DFT results

- Cr4S3OBr4, 2D sheet: rev-vdW-DF2 (remark: doubtful) E_vac − E_CBM 5.4 eV
- Al4GaAsSb4 in Cm: DFT-PBEsol volume per atom 28 A^3/atom
- rock-salt MgSe in Fm-3m: DFT-PBE volume per atom 21 A^3/atom
- LaZnSbS in P4/nmm, strontium on the lanthanum site, 1 out of 8: DFT-PBE substitution energy E_sub 1.2 eV
- monoclinic KO3Cl in P21/m: MACE-MPA-0 (machine-learned potential) volume per atom 19 A^3/atom [observed: volume = 17.05 Å³/atom (diffraction)]
- AgAl3, film with its surfaces parallel to the (11-20) planes, ~10 Å thick, outermost Ag replaced by Mg: DFT-PBEsol (remark: doubtful) density of states within about 0.2 eV of the Fermi energy 0.480 states/eV per atom
- CdZnSe2 in P3m1, sulfur on the selenium site (next to 1 Cd and 3 Zn), 1 out of 18: HSE06@PBE calculated max. energy gap near EF 1.870 eV, calculated energy gap between occupied and unoccupied states 1.870 eV [observed: undoped CdZnSe2 (alloy, F-43m): band gap = 2.1 eV (experimental value quoted from Adachi's 2009 compilation)]
- InAlGaAs3 in C2221, (110)-oriented surface, film thickness 16.5 Å: DFT-PBEsol calculated energy band gap 0.4 eV
- MoSeTe in P-3m1: HSE06@PBE calculated energy band gap 0.9 eV
- Pt3Ag2 in C2/m, cadmium on the silver site, doped with 8.33% cadmium: DFT-r2SCAN density of states within about 0.4 eV of the Fermi energy 0.769 states/eV per atom
- IrO2 in P42/mnm: WC density of states within about 0.2 eV of the Fermi energy 0.480 states/eV per atom
- Ga4AlSb5 in R3m, (11-20)-oriented surface, film thickness 4.3 Å: PET-MAD-S 1.6 (machine-learned potential) surface energy σ 0.5 J/m2
- LiAg3Pd2H4 in Amm2, (010)-oriented surface, film thickness 6.9 Å: DFT-PBEsol density of states within about 0.2 eV of the Fermi energy 0.154 states/eV per atom
- Y2Sc3N5 in I4/mmm, (110) surface, 9.3 Å film: DFT-PBEsol ⟨dNN⟩ 2.217 Å, z_max − z_min of the slab's atomic positions 7.181 Å, closest atom–atom distance 2.141 Å
- Hf3ZrSe8 in C2/m, neutral zirconium self-interstitial, 24-atom supercell, elemental reference states: PET-OMat-S+D3(BJ) (machine-learned potential) energy of formation -1.5 eV
- In2GaSb3 in Imm2, (010) surface, 6.8 Å film: r²SCAN+rVV10 E_vac − E_VBM 4.7 eV
- Ta3NbC4 in Pm-3m: PET-MAD-S 1.6 (machine-learned potential) GH 138.1 GPa, VRH-averaged elastic modulus E 350.3 GPa, maximum phonon frequency at Γ (simulation cell) 526.6 cm-1, enthalpy of mixing ΔH_mix from the Fm-3m end members TaC and NbC -6.485 meV/atom
- monoclinic ZrO2 in P21/c, (001)-oriented surface, film thickness 5.3 Å: PBE0@PBE E_vac − E_VBM 8.7 eV
- TiVO4 in I-4m2, (100)-oriented surface, film thickness 3.8 Å: DFT-PBE ⟨dNN⟩ 1.818 Å, z_max − z_min of the slab's atomic positions 2.264 Å, closest atom–atom distance 1.722 Å
- MgCd3HgTe5 in Imm2, (100)-oriented surface, film thickness 7.0 Å: DFT (LDA) E_vac − E_CBM 4.0 eV
- TiSiO4 in Cmmm: DFT-PBEsol bulk modulus B 256 GPa
- HfZr3O8 in Immm, (001) surface, 10.4 Å film: DFT-HSE06 calculated direct gap Eg,dir 4.305 eV
- Ti3NbN4 in P4/mmm, (110)-oriented surface, film thickness 4.3 Å: DFT-PBE surface energy σ 1.2 J/m2
- In2CS in P3m1, titanium on the indium site (3-fold site), +1% biaxial strain in the (0001) plane (indexed on the ordered cell), 12.5% Ti doping: DFT-PBEsol (remark: doubtful) net magnetic moment of the simulation cell (spin only) 0.486 μB, largest single-site spin moment (m_max) 0.266 μB